Calculated properties

rVV10 predicts that B20 CoSi (P2_13, #198) has an elastic constant C33 of 359 GPa, an elastic constant C44 of 116 GPa and an elastic constant C66 of 116 GPa. As measured, CoSi (P213) has a C44 of 115.9 GPa (single crystal, 300 K).